{"formula": "gallium hafnium tantalum nitride (GaHfTaN4)", "sg": "Imma", "xc": "r²SCAN", "computed band-gap energy [eV]": 0.0}
{"formula": "Li3Ti3Ta5Ir8Si8", "sg": "Pmm2", "case": "(010) surface", "xc": "r²SCAN", "remark": "may be polar", "γ_surf [J m-2]": 2.1}
{"formula": "barium thorium nitride (BaTh2N3)", "sg": "C2/m", "xc": "r²SCAN", "E_f [eV/atom]": -1.5}
{"formula": "K3Y2Zr4Co4Bi5Se2", "sg": "R3m", "xc": "r2SCAN+rVV10", "net magnetic moment μ [Bohr magnetons per atom]": 0.0}
{"formula": "zirconium sulfide (Zr2S)", "sg": "P4/nmm", "case": "(001)-oriented surface", "xc": "r2SCAN+rVV10", "γ_surf [J m-2]": 0.6}
{"formula": "Rb6Al3H4F11", "sg": "Pmmm", "xc": "derived from HSE06, and from the study of self-trapping (r2SCAN, with the carrier's self-interaction removed), with any spin-orbit correction", "computed band gap (including any spin-orbit correction) minus the self-trapped hole level depth [eV]": 1.64}
{"formula": "SrGeTeO6", "sg": "P312", "xc": "r²SCAN", "V/N [A^3/atom]": 14, "experimental value": "volume 13.34 Å³/atom (diffraction)"}
{"formula": "TlAg3MgTiO6", "sg": "P-6c2", "xc": "HSE06", "V/N [A^3/atom]": 14}